Computed values

According to r2SCAN-L, CsCl-type IrAl has a volume of 13.6 Å³ per atom.

According to OFR2, CuF (F-43m) has a volume of 13.4 Å³ per atom.

According to RPBE, Heusler Ni2HfAl (Fm-3m) has a volume of 14.5 Å³ per atom.

At the optB88-vdW level, ScMn2 Laves phase shows a volume of 13.8 Å³ per atom.

At the PET-MAD (a learned potential that was trained on r2SCAN), at its own relaxed structure and not DFT's level, 1T-PtS2 (P-3m1) shows a volume of 19.4 Å³ per atom. Measurements on it find a volume of 18.26 Å³/atom (diffraction).

At the RPBE level, tetragonal BaO2 shows a volume of 17.9 Å³ per atom. As measured, it has a volume of 16.52 Å³/atom (diffraction).

According to SCAN, Ba2ZnV2O8 (P21/c) has a volume of 15.1 Å³ per atom. Experiment gives it a volume of 15.12 Å³/atom (diffraction).

At the PBE0 level, α-Co2SiO4 shows a volume of 10.6 Å³ per atom. When it is measured, the volume is 10.62 Å³/atom (diffraction).

According to PBE+D3, half-Heusler TiNiSn (F-43m) has a volume of 16.9 Å³ per atom. As measured, it has a volume of 17.47 Å³/atom (diffraction).

According to RPBE, Tl3AsSe3 (R3m) (remark: it relaxed far from the starting structure) has a volume of 41.1 Å³ per atom. As measured, Tl3AsSe3 (R3m) has a volume of 28.50 Å³/atom (diffraction).

According to BLYP, chalcopyrite CdSnP2 has a volume of 27.9 Å³ per atom.

According to revPBE+D3, rhombohedral LaAlO3 (R-3c) has a volume of 10.9 Å³ per atom. Experiment gives LaAlO3 (R-3c) a volume of 10.85 Å³/atom (diffraction).

According to vdW-DF2, GdPt (Pnma) has a volume of 25.1 Å³ per atom. Experiment gives it a volume of 22.25 Å³/atom (diffraction).

At the rev-vdW-DF2 level, tetragonal rutile SnO2 shows a volume of 12.4 Å³ per atom. As measured, it has a volume of 11.91 Å³/atom (diffraction).

According to BEEF-vdW, orthoferrite SmFeO3 (Pnma) has a volume of 12.0 Å³ per atom. As measured, it has a volume of 11.63 Å³/atom (diffraction).

At the B3LYP level, orthorhombic LaRhO3 shows a volume of 12.9 Å³ per atom. Experimentally, it has a volume of 12.43 Å³/atom (294 K, diffraction).